Simulation summary

We ran HISS on trigonal In2Ga4PSb5 (space group No. 156) and found that its volume per atom is 29 Å^3/atom.
When orthorhombic LaYIn2O6 (space group No. 31) is calculated with r2SCAN, the average bond length from Y to its 8 closest atoms is 2.520 Å.
We ran PET-MAD-S 1.6 (machine-learned potential) on monoclinic ordered Sc0.25In0.25Al0.5N (space group No. 10) (at 4 GPa) and found that its isotropic average of the lattice thermal conductivity tensor at 300 K is 17.93 W/m-K and its average lattice thermal conductivity of the isotopically pure crystal at 300 K is 17.95 W/m-K.
When tetragonal VNi6Cd (space group No. 123) is calculated with r2SCAN+rVV10, the volume per atom is 12 Å^3/atom.
We ran r2SCAN+rVV10 on cubic BaAu5 (space group No. 216) and found that its electronic density of states near the Fermi level (within about 0.2 eV) is 0.446 states/eV per atom.
We ran PBEsol on LiNbRhGa (space group F-43m) and found that its hole effective mass m_h* harmonically averaged over directions is 0.247 m_0, its G_H is 82.39 GPa, its VRH Young's modulus is 212.4 GPa, its elastic constant C11 is 229.2 GPa and its elastic constant C12 is 137.1 GPa.
We ran PBEsol on orthorhombic SbGaO3 (space group No. 54) and found that its calculated lowest direct band-gap energy E_dir is 1.434 eV.
When c-BN (+1% uniaxial strain along [001]) is calculated with r2SCAN+D3(BJ), the lowest ω_opt(Γ) (< 0 if imaginary) is 1039 1/cm, the average high-frequency dielectric constant is 4.455, the static refractive index n(0) averaged over directions is 2.111 and the n_e − n_o is 0.013. Measurements on unstrained BN (F-43m) find an electronic permittivity of 4.5. Measurements on unstrained BN (hexagonal layered (hBN), P63/mmc) find a size of the birefringence of 0.9 (single crystal, at 250 nm, optically negative, imaging spectroscopic ellipsometry). Measurements on unstrained BN (zincblende, F-43m) find a refractive index of 2.117 (nominally at 540-590 nm).
When trigonal ordered Mg1.5Zn0.5CuSi (space group No. 156) is calculated with HSE06, the calculated energy band gap is 0.0 eV.
We ran r2SCAN on orthorhombic Sc2Ni2Si (space group No. 71) (remark: without LO-TO splitting) and found that its highest optical phonon frequency at Γ is 384 1/cm.
When BaCu2Te2 (space group P-3m1) is calculated with LDA, the hole effective mass m_h* harmonically averaged over directions is 0.199 m_0.
We ran PET-OMat-S (machine-learned potential) on tetragonal CaZn (space group No. 123) (on the lattice of EuZn) and found that its Γ-point frequency of the computational cell's topmost phonon branch is 151.3 1/cm.
We ran HISS on cubic RhIn2 (space group No. 225) and found that its elastic constant C44 is 32.70 GPa, its ν_H is 0.366, its isotropic aggregate V_P is 4.187 km/s, its polycrystalline transverse sound velocity is 1.923 km/s and its Θ_D (elastic) is 234.8 K.
We ran HSE06 on rhombohedral AlB4As5 (space group No. 160) and found that its volume per atom is 15 Å^3/atom.
We ran AM05 on orthorhombic ZnSb2 (space group No. 33) and found that its E_f is 0.0 eV atom⁻¹.
When trigonal GeSiC (space group No. 156) (at 6 GPa) is calculated with GFN1-xTB (tight binding), the lowest ω_opt(Γ) (< 0 if imaginary) is -28.48 1/cm.
We ran PBEsol on orthorhombic FeO (space group No. 63) (remark: doubtful: the cell's symmetry or starting geometry may have kept it from a lower structure) and found that its avg. NN distance r_NN is 1.965 Å and its mean distance d_avg of the 4 nearest atoms from the Fe site is 2.026 Å.
When monoclinic CaZrGeO5 (space group No. 15) (+0.8% biaxial strain in the (001) plane) is calculated with r2SCAN, the average high-frequency dielectric constant is 3.614 and the static refractive index n(0) averaged over directions is 1.901.
When hexagonal Ti2PdAgAl2 (space group No. 187) is calculated with PET-OMAD-S (machine-learned potential), the E_f is -0.4 eV atom⁻¹.
When HfTiSn (space group I4mm) is calculated with optB88-vdW, the volume per atom is 21 Å^3/atom.
We ran PET-MAD-S 1.6+D3(BJ) (machine-learned potential) on triclinic ordered CaZn0.75Hg0.25As (space group No. 1) and found that its G_H is 25.75 GPa, its VRH Young's modulus is 66.63 GPa, its Γ-point frequency of the computational cell's topmost phonon branch is 227.0 1/cm, its mixing enthalpy with respect to C2/m CaZnAs and C2/m CaHgAs is -12.66 meV atom⁻¹, its ν_H is 0.294 and its isotropic aggregate V_P is 4.131 km/s.
When tetragonal CaMgAu2 (space group No. 123) (+2.4% shear strain between [100] and [001]) is calculated with WC, the electronic density of states near the Fermi level (within about 0.2 eV) is 0.401 states/eV per atom and the mean magnitude of the group velocity on the Fermi surface is 8.204 10⁵ m/s.
When tetragonal KMgAgTe2 (space group No. 119) is calculated with PBEsol, the elastic constant C13 is 12.35 GPa, the elastic constant C33 is 41.14 GPa, the elastic constant C44 is 4.59 GPa, the ν_H is 0.335, the isotropic aggregate V_P is 2.744 km/s and the polycrystalline transverse sound velocity is 1.367 km/s.
When tetragonal TiAgAl5 (space group No. 123) is calculated with PBEsol (remark: without LO-TO splitting), the highest optical phonon frequency at Γ is 329 1/cm.
We ran PET-OMAD-S (machine-learned potential) on orthorhombic Ti4CN3 (space group No. 65) and found that its volume per atom is 9 Å^3/atom.
We ran SevenNet-l3i5 (machine-learned potential) on Zr6NiIn2 (space group P-62m) and found that its bulk elastic modulus is 94 GPa.
When orthorhombic ordered NaBeAs0.75P0.25 (space group No. 44) is calculated with r2SCAN (remark: doubtful), the electron effective mass m* is 0.56 m_0.
We ran PET-OMat-S (machine-learned potential) on cubic ordered CdTe0.25Se0.75 (space group No. 221) and found that its E_f is -0.4 eV atom⁻¹.
When hexagonal WNb2C2Si (space group No. 194) is calculated with PBEsol, the lowest ω_opt(Γ) (< 0 if imaginary) is 58.82 1/cm.
When palmierite-type Ba3Nb2O8 (space group R-3m) (-1% biaxial strain in the (10-10) plane) is calculated with r2SCAN+rVV10, the elastic strain energy is 1.656 meV atom⁻¹ and the average in-plane normal stress (+ tensile, − compressive) is -1.565 GPa.
We ran rVV10 on monoclinic Ca3Tl3SeS2Cl3 (space group No. 8) (+2% uniaxial strain along [100], other dimensions held) and found that its elastic strain energy is 1.805 meV atom⁻¹ and its uniaxial normal stress (compression negative) is 0.999 GPa.
When rhombohedral PdF3 (space group No. 167) is calculated with r2SCAN, the lattice constant a is 5.095 Å, the c is 14.15 Å, the ρ is 5.120 g cm⁻³, the avg. NN distance r_NN is 2.007 Å, the smallest first-neighbour distance of palladium is 2.007 Å and the longest Pd–X distance (X = first-shell neighbor) is 2.007 Å. Experiment gives it a = 5.009, c = 14.118 Å (PdF3 type).